{"compound": "wurtzite AlAs", "space_group": "P63mc", "system": "+2% uniaxial strain along [0001]", "method": "GFN1-xTB (tight binding)", "energy relative to the unstrained cell [meV/atom]": 3.081, "uniaxial stress, positive in tension [GPa]": 2.274}
{"compound": "Na2ZnF4", "space_group": "I4/mmm", "method": "evGW0@r2SCAN", "computed smallest direct gap [eV]": 9.884}
{"compound": "Ni2Ti2SiGe", "space_group": "P21/m", "system": "P = 8 GPa", "method": "PET-OMat-S (machine-learned potential)", "volume [Å³ per atom]": 13.0}
{"compound": "Al2GeSe", "space_group": "I-42d", "system": "-2.4% biaxial strain parallel to (001)", "method": "MS1", "hole mass (harmonic mean over directions) [m_e]": 0.485, "energy relative to the unstrained cell [meV/atom]": 9.567, "mean in-plane stress, positive in tension [GPa]": -2.701}
{"compound": "CaClI", "space_group": "C2/m", "method": "r2SCAN+D3(BJ)", "energy of formation [eV per atom]": -2.43}
{"compound": "Co7Ni", "space_group": "P-6m2", "method": "GGA-PBEsol", "volume [Å³ per atom]": 10.3}
{"compound": "MoNb", "space_group": "Pm-3m", "method": "GGA-PBEsol", "density [g/cm³]": 9.618, "mean distance to the nearest neighbour [Å]": 2.767, "lattice constant a [Å]": 3.195, "mean distance from the Nb site to its 8 nearest neighbours [Å]": 2.767}
{"compound": "wurtzite zinc monoxide", "space_group": "P63mc", "system": "[11-20]–[1-100] shear strain: +2.25%", "lab value": "unstrained ZnO (P63mc): electron mass 0.28 m_e (density-of-states)", "method": "LDA", "mean electron mass [electron masses]": 0.15}
{"compound": "Cu2RbCsSbP", "space_group": "P-3m1", "method": "PET-OMat-S (machine-learned potential)", "volume [Å³ per atom]": 29.7}
{"compound": "zirconium monosilicide", "space_group": "Cmmm", "lab value": "ZrSi (Cmcm): volume 17.49 Å³/atom (diffraction)", "method": "r²SCAN", "volume [Å³ per atom]": 18.3}
{"compound": "C15 Co2Zr", "system": "+0.5% biaxial strain parallel to (001)", "method": "LAK", "density of states within about 0.2 eV of the Fermi level [states/eV per atom]": 1.234}
{"compound": "Cu2Pd8Fe", "space_group": "C2/m", "system": "+1% biaxial strain parallel to (001)", "method": "GGA-PBEsol", "density of states within about 0.4 eV of the Fermi level [states/eV per atom]": 1.014, "spin polarisation near the Fermi level [%]": -17.39, "largest spin moment on one atom [μB]": 3.360, "energy relative to the unstrained cell [meV/atom]": 2.493, "mean in-plane stress, positive in tension [GPa]": 2.765}
{"compound": "Pd2ZrBaSb2", "space_group": "P-3m1", "system": "+1.5% biaxial strain parallel to (0001)", "method": "HSE", "density of states within about 0.2 eV of the Fermi level [states/eV per atom]": 0.263}
{"compound": "Ca2Sr2Sb2S", "space_group": "I4/mmm", "method": "PET-OMAD-S (machine-learned potential)", "bulk modulus [GPa]": 40}
{"compound": "Ag8Pd", "space_group": "P-3m1", "method": "HSE", "density of states within about 0.2 eV of the Fermi level [states/eV per atom]": 0.233}
{"compound": "SnZnCdO4", "space_group": "Pmma", "method": "r²SCAN", "longest distance from Sn to its first shell of neighbours [Å]": 2.143}
{"compound": "Mn3STe2", "space_group": "P3m1", "system": "constrained to the Zn3STe2 lattice", "method": "MS1", "density of states within about 0.4 eV of the Fermi level [states/eV per atom]": 0.422, "spin polarisation near the Fermi level [%]": -72.63, "largest spin moment on one atom [μB]": 4.467}
{"compound": "BiMg6Ca3Sb2As3", "space_group": "P31m", "method": "GW (G₀W₀@r2SCAN)", "computed smallest direct gap [eV]": 1.950}
{"compound": "Ni4PdPtMn2", "space_group": "Pmm2", "method": "rMS-RPBEl", "density of states within about 0.2 eV of the Fermi level [states/eV per atom]": 0.559, "spin polarisation near the Fermi level [%]": -19.81, "largest spin moment on one atom [μB]": 3.719}
{"compound": "ScSrS2", "space_group": "R-3m", "method": "HISS", "computed band gap [eV]": 0.00}
{"compound": "Fe2Pt3Pd2", "space_group": "C2/m", "method": "EAM (force field)", "bulk modulus [GPa]": 239}
{"compound": "InMnVF6", "space_group": "P312", "system": "-3.6% uniaxial strain along [11-20]", "method": "HSE", "net moment [μB per atom]": 0.78}
{"compound": "Rh6Ru2Cr", "space_group": "C2/m", "method": "SevenNet-0 (machine-learned potential)", "lowest optical phonon at the zone centre (negative if imaginary) [cm⁻¹]": 69.56}
{"compound": "ZnCd2MgS4", "space_group": "P-42m", "method": "AM05", "volume [Å³ per atom]": 22.9}